1. α-MoB2 (P6/mmm): SevenNet-0 (machine-learned potential) atomic volume 9 A^3/atom; vs lab value: volume = 8.14 Å³/atom (diffraction)
2. double perovskite Cs2AgInF6: MACE-MPA-0 (machine-learned potential) atomic volume 20 A^3/atom